{"compound": "SnO2", "space_group": "Fd-3m, #227", "method": "r²SCAN+rVV10", "magnetization M [μB/atom]": 0.00}
{"compound": "CuKCl4", "space_group": "I4/mcm, #140", "method": "r²SCAN+U+rVV10", "D_calc [g/cc]": 2.58, "decomposition energy ΔE_d (compound minus competing phases) [meV per atom]": 112}
{"compound": "V2Ta2Mg2O9", "space_group": "P-3c1, #165", "method": "r²SCAN", "highest magnetic moment on any atom [μB]": 1.95, "spontaneous magnetization [T]": 0.00, "energy of the lowest non-ferromagnetic order relative to the ferromagnetic state [meV per magnetic atom]": -253}
{"compound": "As2O2S", "space_group": "P1, #1", "method": "r²SCAN+rVV10 with the gap of HSE06, with independent particles", "imaginary part of the film's refractive index at 193 nm": 1.28, "193 nm refractive index (RI) of the film": 2.29}
{"compound": "Zn9Cu6Mg2Ca2", "space_group": "R-3m, #166", "system": "spin-orbit: if heavy", "method": "r²SCAN", "minimum over directions of the phonon-limited resistivity ρ at 300 K (r2SCAN, with SOC correction if any) [μΩ-cm]": 13.84, "resistivity along the most resistive direction divided by that along the least resistive (r²SCAN, any spin-orbit correction included)": 1.32, "ρ_ph(77 K) from Ziman's formula (r2SCAN, with any SOC correction) [μΩ-cm]": 2.83, "temperature coefficient of the phonon-limited resistivity at 300 K (r2SCAN, with any spin-orbit correction) [% per K]": 0.356, "Drude momentum relaxation time of electrons at 300 K in r2SCAN, with any spin-orbit coupling correction included [fs]": 12.1, "plasma frequency (r2SCAN, with any SOC correction) [eV]": 4.94}
{"compound": "Bi5PbBa4", "space_group": "Pmmm, #47", "method": "r²SCAN+rVV10", "ΔH_f [eV/atom]": -0.92}
{"compound": "In4AsSe", "space_group": "P-3m1, #164", "system": "spin-orbit: if heavy", "method": "r²SCAN", "minimum over directions of the phonon-limited resistivity ρ at 300 K (r2SCAN, with SOC correction if any) [μΩ-cm]": 23.05, "resistivity along the most resistive direction divided by that along the least resistive (r²SCAN, any spin-orbit correction included)": 1.67, "ρ_ph(77 K) from Ziman's formula (r2SCAN, with any SOC correction) [μΩ-cm]": 5.46, "temperature coefficient of the phonon-limited resistivity at 300 K (r2SCAN, with any spin-orbit correction) [% per K]": 0.345, "τ_Drude(300 K) [fs]": 8.7, "unscreened plasma frequency ω_p from the r²SCAN functional [eV]": 4.59}
{"compound": "C2H4B7N7", "space_group": "Pm", "method": "r²SCAN+rVV10", "ΔH_f [eV/atom]": -1.04}
{"compound": "VO2(M1)", "method": "r²SCAN+U with the gap of HSE06, with independent particles", "imaginary part of the film's refractive index at 248 nm": 1.61, "248 nm refractive index (RI) of the film": 3.13}
{"compound": "Al2BeSe4", "space_group": "I-4, #82", "system": "temperature: 300", "method": "r²SCAN+rVV10", "lattice thermal conductivity along the most conductive direction at 300 K (BTE, r2SCAN) [W/m·K]": 17.03, "direction-averaged phonon thermal conductivity of the isotopically pure crystal at 300 K from the Boltzmann transport equation with r2SCAN [W/m·K]": 17.31, "fractional four-phonon contribution to the inverse lifetime of heat-carrying phonons at 300 K from Boltzmann transport theory at the r2SCAN level [%]": 5.3, "r2SCAN BTE mean free path Λ_50 at 50% thermal conductivity accumulation at 300 K [nm]": 113.3, "BTE-calculated LTC along the a axis at 300 K using r2SCAN [W/m·K]": 15.30, "lattice thermal conductivity along the b axis at 300 K (BTE, r2SCAN) [W/m·K]": 15.30}
{"compound": "Mg2TeS", "space_group": "R3m", "method": "r²SCAN+rVV10", "mean atomic volume [Å3/atom]": 27.6}
{"compound": "FeCuTm2O6", "space_group": "P2_1/c, #14", "method": "r²SCAN+U", "remark": "4f levels left out", "computed band gap [eV]": 0.38}
{"compound": "TaMoAs2", "space_group": "P-6m2", "method": "Meep, on r²SCAN", "image contrast of the mask's dense lines [%]": 94.3, "mask ΔBF between two pitches [nm]": 5.7}
{"compound": "CsSnBi", "space_group": "Cmc21", "method": "HSE", "computed E_g (direct) [eV]": 0.95, "computed band gap with SOC [eV]": 0.82}
{"compound": "CsCuO", "space_group": "I41/acd", "system": "temperature: 300", "method": "Boltzmann equation in PET-MAD, on a structure that the potential relaxed and DFT didn't", "average κ_L at 300 K (MLIP, BTE) [W/m·K]": 0.61, "MLIP-BTE lattice thermal conductivity κ_L in the best-conducting direction at 300 K [W/m·K]": 0.75, "LTC in the most thermally resistive direction at 300 K from the phonon Boltzmann equation with MLIP force constants [W/m·K]": 0.54, "ratio of κ_L along the most conductive direction to that along the least conductive at 300 K (Boltzmann transport, ML interatomic potential)": 1.37, "mean lattice contribution to the thermal conductivity at 300 K with all elements monoisotopic (Boltzmann equation, machine-learnt potential) [W/m·K]": 0.61, "average fractional linewidth Γ/ω at T = 300 K from the phonon BTE with an ML potential [%]": 5.77}
{"compound": "Cr2CaO4 spinel", "method": "r²SCAN+U", "mean atomic volume [Å3/atom]": 11.7, "experiment": "Cr2CaO4 (Pmmn): volume = 11.79 Å³/atom (diffraction)"}
{"compound": "Pt2AlSi3", "space_group": "P-4m2", "method": "r²SCAN, from the optical spectrum", "plasma frequency ω_p of the free electrons [eV]": 5.63}
{"compound": "TbB3O6", "space_group": "Pbcn, #60", "method": "r²SCAN", "remark": "4f moments left out", "magnetization M [μB/atom]": 0.00}
{"compound": "Mo2Cu3O9", "space_group": "Pnma, #62", "system": "temperature: 300", "method": "Boltzmann equation in PET-MAD, on a structure that the potential relaxed and DFT didn't", "average fractional linewidth Γ/ω at T = 300 K from the phonon BTE with an ML potential [%]": 13.90}
{"compound": "Pd3CaO6(0 2 1) slab", "space_group": "Cmmm, #65", "method": "r²SCAN", "γ_surf [J/m^2]": 1.11}
{"compound": "Pr2O2S", "space_group": "P-3m1", "system": "temperature: 300", "method": "HSE", "highest principal lattice thermal conductivity at 300 K from the Peierls–Boltzmann equation with the HSE06 hybrid functional [W/m·K]": 14.78, "directionally averaged lattice thermal conductivity κ_L of the isotopically pure crystal at 300 K from the HSE06 phonon BTE [W/m·K]": 13.14, "HSE06-BTE ratio of four-phonon to total scattering for heat-conducting modes at T = 300 K [%]": 4.0, "phonon mean free path at which the normalized cumulative κ_L reaches 0.5 (BTE with HSE06, T = 300 K) [nm]": 71.0, "300 K lattice thermal conductivity (LTC) along a from the Peierls–Boltzmann equation using HSE06 [W/m·K]": 14.78, "κ_L along b at 300 K (BTE, HSE06) [W/m·K]": 14.78}
{"compound": "TiMn2O6", "space_group": "Cm, #8", "method": "r²SCAN+U", "remark": "the magnetic order is undecided", "highest magnetic moment on any atom [μB]": 2.64, "spontaneous magnetization [T]": 0.51, "energy of the lowest non-ferromagnetic order relative to the ferromagnetic state [meV per magnetic atom]": -8}
{"compound": "Zr7Ca2O16", "space_group": "P1, #1", "method": "r²SCAN", "computed band gap [eV]": 4.26}
{"compound": "rhombohedral BiI3", "space_group": "R-3, #148", "system": "temperature: 300", "method": "r²SCAN+rVV10", "κ_ph ∥ c (300 K, BTE, r2SCAN) [W/m·K]": 0.33}
{"compound": "LiPo4Te3", "space_group": "Pm-3m, #221", "method": "r²SCAN", "smallest eigenvalue of the plasma frequency tensor [eV]": 9.27, "ω_p,mid/ω_p,max (principal values)": 1, "total solar absorptance of a smooth, flat surface [%]": 5, "T_vis (daylight, 10 nm thick film) [%]": 42, "LSPR quality factor −ε′/ε″ (λ = 633 nm)": 7.87, "optical reflectivity at a wavelength of 633 nm [%]": 95}
{"compound": "TiZr2B6", "space_group": "P6/mmm, #191", "method": "r²SCAN", "magnetization M [μB/atom]": 0.00}
{"compound": "Cu3TaPo4", "space_group": "Fmm2, #42", "method": "AMSET without the carriers' screening of phonons (r²SCAN's bands fitted to HSE06's, with spin-orbit coupling)", "fraction of electron scattering due to polar phonons in the pure crystal at 900 K [%]": 90, "n-type power factor anisotropy at 900 K (AMSET, best-axis peak over worst-axis value at the same doping)": 1.5, "n-type PF_max at 900 K (AMSET, best axis) [μW/(cm K²)]": 31.0, "electrical conductivity at an electron concentration of 10¹⁹ cm⁻³ and 900 K (AMSET) [S/cm]": 15, "electron mobility at n = 10¹⁹ cm⁻³ and 900 K (AMSET) [cm² V⁻¹ s⁻¹]": 9}
{"compound": "Ni2LiO4", "space_group": "I4_1/amd, #141", "method": "Meep, on r²SCAN+U", "wire-grid polarisation extinction ratio for 365 nm light [dB]": 19.0, "wire grid polarizer transmission (365 nm) [%]": 68}
{"compound": "Sc4GeS3", "space_group": "I4/mmm", "method": "r²SCAN", "mean atomic volume [Å3/atom]": 18.5}
{"compound": "TiHfNi2La4O12", "space_group": "P-1, #2", "method": "r²SCAN+U", "wavenumber of the softest optical phonon [1/cm]": -139}
{"compound": "ZnInSbTe", "space_group": "Cc", "method": "r²SCAN+rVV10", "bulk modulus B_0 [GPa]": 47}
{"compound": "Ga2Sr3O6", "space_group": "I4/mmm, #139", "method": "HSE", "computed band gap [eV]": 2.85}